Q: What does SevenNet-l3i5 (machine-learned potential) give for Bi substituting for Ge in Hf3Ti2Ge3 in P63/mcm (1 in 12)?
A: The substitutional energy is 1.63 eV.

Q: What does HSE06 give for Cs2PdHgBr6 in I4/mmm?
A: The theoretical widest DOS gap near the Fermi level EF is 2.579 eV and the theoretical electronic gap between occupied and empty levels is 2.579 eV.

Task: estimate the PBEsol result for a (101) slab of Au2In in I4/mcm (13.6 Å thick film).
Answer: surface energy per unit area 0.87 J/m^2

Task: estimate the r2SCAN+rVV10+SOC result for a (10-10) slab of Y3Pt2AgIn3 in P-62m (13.3 Å thick film).
Answer: surface energy per unit area 1.65 J/m^2

Q: What does HSE06 give for vanadium replacing tungsten (site 1 of 2) in Ca3WO6 in R-3 (1-in-4 replacement)?
A: The theoretical widest DOS gap near the Fermi level EF is 2.946 eV, the theoretical electronic gap between occupied and empty levels is 0.821 eV, the total magnetization of the cell is 1 Bohr magnetons and the largest on-site spin moment is 0.165 Bohr magnetons.
As measured, undoped Ca3WO6 (P21/c) has a band gap of 3.6 eV (powder, diffuse reflectance).

Q: What does LDA give for a (010) slab of Bi2InS4Cl in C2/m (3.9 Å thick film)?
A: The ionization potential (IP) is 6.41 eV.

Task: estimate the DD-PBE0 result for Li4ZnN2 in R-3m.
Answer: theoretical widest DOS gap near the Fermi level EF 2.289 eV and theoretical electronic gap between occupied and empty levels 2.289 eV

Q: What does HSE06 give for a (100) slab of Ca2HfO4 in Pbam (5.7 Å thick film)?
A: The theoretical band-gap energy is 3.00 eV.